DFT results

- tetragonal Y8S7 (space group I4/mmm): AM05 calculated energy gap between occupied and unoccupied states 0.000 eV
- 3R-Lu2CCl2: HSE06+D3 electron effective mass 0.51 m_e
- orthorhombic Ga3Al3P2As4 (space group Pmm2): DFT-LDA (remark: doubtful: it includes the strain energy of another functional's geometry) ΔEf -0.42 eV atom⁻¹
- triclinic Hf3Nb4C2N5 (space group P1), P substituting for N (PN) (site 3 of 5), site fraction 1/10: HSE06 hybrid DFT substitutional energy 3.07 eV
- (0001)-oriented hexagonal ZrZn3 surface (space group P63/mmc), d_slab = 8.6 Å: DFT (PBEsol) work function 3.90 eV
- monoclinic LiBiS (space group P21/m): DFT (PBEsol) mean atomic volume 24.1 Å³/atom
- zircon-type scandium vanadate (space group I41/amd), Fe substituting for vanadium (Fe_V), 12.5% Fe substitution: r2SCAN meta-GGA total spin moment ms of the cell 3 Bohr magnetons, largest atomic spin magnetic moment 2.173 Bohr magnetons
- tetragonal MgZrSn (space group P4/nmm): DFT (PBEsol) mean atomic volume 21.7 Å³/atom
- triclinic RbCdSbBr3Cl3 (space group P1): r2SCAN meta-GGA mean atomic volume 35.1 Å³/atom
- CaCu2Al, (11-20)-oriented film, about 10 Å thick, with tin in place of the outermost aluminum: DFT (PBEsol) average nearest-neighbor distance 2.564 Å, thickness d from the bottommost to the topmost atom 8.930 Å, first-neighbor distance from a substitutional site to the film's host atoms 2.577 Å
- 2H-copper aluminum oxide, Ge substituting for Cu (GeCu), site fraction 1/8: HSE06 hybrid DFT (remark: doubtful: it includes the strain energy of another functional's geometry) substitutional energy 1.44 eV
- BaUO4 (space group Pbcm), neutral F interstitial, 24-atom cell, from the pure elements: SevenNet-l3i5+D3(BJ) (machine-learned potential) energy of formation -1.27 eV
- L12 trinickel silicide, Rh substituting for Ni (RhNi), site fraction 1/24: OFR2 (remark: doubtful: it includes the strain energy of another functional's geometry) substitutional energy 0.29 eV
- tetragonal Rh2AgSe4 (space group I41/amd), Cl substituting for Se (ClSe), site fraction 1/16: r2SCAN meta-GGA lattice constant a 7.480 Å, length of lattice vector c 10.60 Å, mean dopant–neighbour distance over the 4 closest atoms 2.581 Å, ΔV/V (per-atom volumes) 0.151 %
- orthorhombic Sr2MnGaO5 (space group Ima2): HISS largest atomic spin magnetic moment 3.526 Bohr magnetons; vs lab value: ordered moment = 3.16 μB (for Mn, neutron powder diffraction)
- orthorhombic Ti6AuGa5 (space group Immm), W substituting for Ti (WTi) (next to 2 Au, 6 Ga and 4 Ti), site fraction 1/18: BEEF-vdW electronic density of states near the Fermi level (within about 0.4 eV) 0.795 states/eV per atom
- Ga3NP2 (space group Imm2), (010) surface, 10.9 Å film: HSE06 hybrid DFT average nearest-neighbor distance 2.097 Å, film thickness measured between the outermost atomic centers 9.545 Å, minimum interatomic distance 1.931 Å
- orthorhombic Mo3Rh5 (space group Amm2), neutral Mo-site vacancy (VMo) (site 3 of 3), molybdenum-rich, 32 atoms/cell: r2SCAN meta-GGA energy of formation 2.44 eV
- (11-20)-oriented trigonal Ir2CoAl surface (space group P3m1), d_slab = 8.1 Å: HSE06 hybrid DFT electronic density of states near the Fermi level (within about 0.2 eV) 0.381 states/eV per atom, spin polarization ratio near the Fermi energy 30.75 %, largest atomic spin magnetic moment 2.184 Bohr magnetons
- (11-20)-oriented rhombohedral InAu2Sb surface (space group R-3m), d_slab = 6.3 Å: HISS (remark: doubtful: the cell's symmetry or starting geometry may have kept it from a lower structure) work function 4.91 eV
- (11-20)-oriented rhombohedral TiCoSi4 surface (space group R-3m), d_slab = 3.6 Å: HSE06 hybrid DFT calculated Eg 0.00 eV
- InGa2Al2N5 (space group Imm2): r2SCAN meta-GGA calculated maximum bandgap in the neighbourhood of the Fermi energy 2.227 eV, calculated energy gap between occupied and unoccupied states 2.227 eV
- (100)-oriented tetragonal CdZn2SeTe2 surface (space group I-4m2), d_slab = 4.3 Å: r2SCAN meta-GGA surface energy γ 0.25 J/m2
- β′-Mg9Si5, Li substituting for Si (LiSi) (site 2 of 3), site fraction 1/10: HSE06 hybrid DFT electronic density of states near the Fermi level (within about 0.4 eV) 0.185 states/eV per atom